Within PET-OMAD-S (machine-learned potential), Cu7 In3 (C2) (+2% [010] uniaxial strain) is found to have a mean atomic volume of 14.3 Å3/atom. As measured, unstrained Cu7 In3 (P-1) has a volume of 14.67 Å³/atom (diffraction).